When tetragonal CaMgGa<sub>3</sub> in I-4m2 is calculated with r2SCAN meta-GGA, the cell volume per atom is 20.6 Å³ per atom. As measured, CaAl2O4 (P21/c) has a formation enthalpy of -3.4444 eV/atom (298.15 K). When monoclinic CaAl<sub>2</sub>O<sub>4</sub> in P2<sub>1</sub>/m is calculated with HSE06 hybrid DFT, the formation energy is -3.16 eV atom⁻¹. As measured, Ti3O5 (C2/m) has a formation enthalpy of -588 kcal/mol, or -3.19 eV/atom (298 K). When Ti3O5 in Immm is calculated with r2SCAN+rVV10, the formation energy is -3.21 eV atom⁻¹. We ran HSE06 hybrid DFT on monoclinic CsKSnClF<sub>3</sub> in C2/m and found that its computed min. direct gap is 4.97 eV. We ran the Bethe-Salpeter equation (on r2SCAN's bands) on monoclinic As<sub>2</sub>O<sub>3</sub> in Cc (gap: G0W0) and found that its lowest singlet exciton binding energy from the Bethe–Salpeter equation is 0.934 eV, its splitting between the lowest singlet and the lowest bright exciton is 0.000 meV, its total oscillator strength of the lowest bright exciton is 3.27 per nm³, its lowest bright exciton oscillator strength for optimally polarised light is 9.8 per nm³ and its E(S<sub>1</sub>) − E(T<sub>1</sub>) is 643.8 meV. We ran r2SCAN+rVV10 on monoclinic Be<sub>2</sub>BP<sub>5</sub>O<sub>16</sub> in P2 and found that its density is 2.67 g cm⁻³ and its E<sub>coh</sub> is 5.73 eV atom⁻¹. We ran a learned potential, which relaxed it where DFT didn't on CsRh2Cd4I2 in P4/mmm and found that its volume of the structure optimised with an ML potential alone is 27.48 Å³ per atom, its formation energy from geometry optimization with a machine learning interatomic potential alone is -0.504 eV atom⁻¹ and its energy above the convex hull after relaxation with a machine-learned potential alone is 135 meV atom⁻¹. Experiment gives Mg(OH)2 (P-3m1) a formation enthalpy of -924.8 kJ/mol, or -1.917 eV/atom (298.15 K, assessed experimental reference value). We ran r2SCAN meta-GGA on brucite (Mg(OH)<sub>2</sub>) and found that its formation energy is -1.87 eV atom⁻¹. We ran r2SCAN meta-GGA on cubic CuScIn<sub>2</sub>Cl<sub>6</sub> in Fm-3m and found that its magnetic moment per atom is 0.00 Bohr magnetons per atom. We ran r2SCAN meta-GGA on C14 LuMg<sub>2</sub> and found that its cell volume per atom is 24.7 Å³ per atom. When orthorhombic ScOCl in Cmcm is calculated with r2SCAN meta-GGA, the cell volume per atom is 20.4 Å³ per atom. When orthorhombic PtI<sub>2</sub> in Pnnm is calculated with r2SCAN+D4, averaged at 300 K, the direction-averaged hole mass is 1.38 m₀. When cubic LaTh<sub>3</sub>C<sub>3</sub>N in Pm-3m is calculated with DFT (PBE), the magnetic moment per atom is 0.00 Bohr magnetons per atom. We ran r2SCAN meta-GGA on KCrHfS4 in P2/m and found that its maximum local magnetic moment is 2.78 Bohr magnetons, its net magnetization is 0.00 T and its energy advantage of parallel spin alignment over the best alternative arrangement is -9 meV per magnetic atom. When triclinic Mg<sub>2</sub>ScTaO<sub>6</sub> in P-1 is calculated with r2SCAN+rVV10, the formation energy is -3.29 eV atom⁻¹. When orthorhombic BaRhSb<sub>2</sub> in Cmcm is calculated with anisotropic Eliashberg theory in PBEsol, the T<sub>c</sub> obtained by solving the anisotropic Eliashberg equations is 0.4 K. When tetragonal ordered Cd<sub>0.5</sub>Zn<sub>0.5</sub>Se<sub>2</sub>C<sub>2</sub>N<sub>2</sub> in I-4 is calculated with r2SCAN meta-GGA, the formation energy is 0.11 eV atom⁻¹. We ran r2SCAN, from the optical spectrum on tetragonal ZrSiTe in P4/nmm and found that its intraband plasma frequency is 3.49 eV. When cubic Cs<sub>3</sub>PtH in Pm-3m is calculated with r2SCAN+rVV10, the cell volume per atom is 33.9 Å³ per atom. We ran HSE06 hybrid DFT on tetragonal ordered NaIn<sub>0.5</sub>Ga<sub>0.5</sub>O<sub>2</sub> in I-4 and found that its cell volume per atom is 14.4 Å³ per atom. We ran r2SCAN meta-GGA on TiSCl in Pmmn and found that its lowest plasma energy ħω_p over all polarisations is 0.56 eV, its flat-surface solar absorptance is 63 %, its −ε<sub>1</sub>/ε<sub>2</sub> at 633 nm is 0.00, its 633 nm reflectivity is 19 %, its T<sub>vis</sub> (daylight, 10 nm thick film) is 62 % and its reflectance contrast between polarisations at 633 nm is 16 points. When tetragonal BaHgSbF in P4/nmm is calculated with r2SCAN+rVV10, the magnetic moment per atom is 0.00 Bohr magnetons per atom. Measurements on YbZnSn (P63mc) find a resistivity of 440 μΩ cm (300 K). When hexagonal YbZnSn in P6<sub>3</sub>mc is calculated with r2SCAN meta-GGA, the electrical resistivity at 300 K is 17.9 μΩ·cm. When rhombohedral Li<sub>2</sub>RuSi<sub>3</sub> in R3m is calculated with r2SCAN meta-GGA, the magnetic moment per atom is 0.00 Bohr magnetons per atom. When InTe (tetragonal, I4/mcm) is measured, the electron mass is 0.09 m_e and the hole mass is 0.26 m_e. We ran r2SCAN meta-GGA on InTe in P63/mmc and found that its DOS effective mass of electrons m<sub>de</sub> is 0.61 m₀, its m*<sub>e</sub> along the lightest axis is 0.22 m₀, its largest principal value of the conduction-band effective mass tensor is 0.31 m₀, its interband spacing to the next-higher band at the electron band edge is 0.70 eV, its valence-band DOS effective mass is 0.49 m₀ and its smallest principal effective mass of holes is 0.10 m₀. When triclinic K<sub>2</sub>PbO<sub>2</sub> in P-1 is calculated with r2SCAN+rVV10, the cell volume per atom is 21.8 Å³ per atom. When Ba2IrNbO6 in P4/mmm is calculated with r2SCAN meta-GGA, the computed bandgap is 0.00 eV. When LiYSe2 in R-3m is calculated with r2SCAN+rVV10 with independent particles and HSE06's gap, where absorption reaches 1 per μm (remark: by direct transitions alone, 1.30 eV above the indirect gap), the optical absorption edge taken at α = 1 μm⁻¹ is 3.62 eV. We ran r2SCAN meta-GGA on cubic TcRhGa<sub>2</sub> in Fm-3m and found that its density is 10.27 g cm⁻³, its energy above the convex hull of competing phases is 144 meV atom⁻¹, its E<sub>coh</sub> is 4.70 eV atom⁻¹ and its density of states at the Fermi level is 0.90 per eV per atom. We ran r2SCAN meta-GGA on monoclinic Ca(OH)F in P2<sub>1</sub>/m and found that its density is 2.79 g cm⁻³, its energy above the convex hull of competing phases is 12 meV atom⁻¹ and its E<sub>coh</sub> is 4.88 eV atom⁻¹. When BaNiO2 in Cmcm is calculated with r2SCAN meta-GGA, the density is 6.04 g cm⁻³ and the E<sub>coh</sub> is 5.16 eV atom⁻¹. We ran r2SCAN meta-GGA on monoclinic Mg<sub>2</sub>NiGeO<sub>5</sub> in Cm and found that its maximum local magnetic moment is 1.61 Bohr magnetons, its net magnetization is 0.00 T and its energy advantage of parallel spin alignment over the best alternative arrangement is -39 meV per magnetic atom.